Simulation summary

- Bi2O3 [R-3]: a learned potential, on a structure that the potential relaxed and DFT didn't volume by a learned potential, on a structure that it relaxed and DFT didn't 17.95 Å³ per atom, formation energy by a learned potential, on a structure that it relaxed and DFT didn't -1.140 eV per atom, energy above rivals by a learned potential, on a structure that it relaxed and DFT didn't 42 meV per atom; vs experimental value: Bi2O3 (P-421c): volume = 16.91 Å³/atom (diffraction); Bi2O3 (P21/c): formation enthalpy = -138 kcal/mol (298 K)
- Ca3LaNi6 [P-3m1]: a learned potential, on a structure that the potential relaxed and DFT didn't volume by a learned potential, on a structure that it relaxed and DFT didn't 22.45 Å³ per atom, formation energy by a learned potential, on a structure that it relaxed and DFT didn't -0.132 eV per atom, energy above rivals by a learned potential, on a structure that it relaxed and DFT didn't 60 meV per atom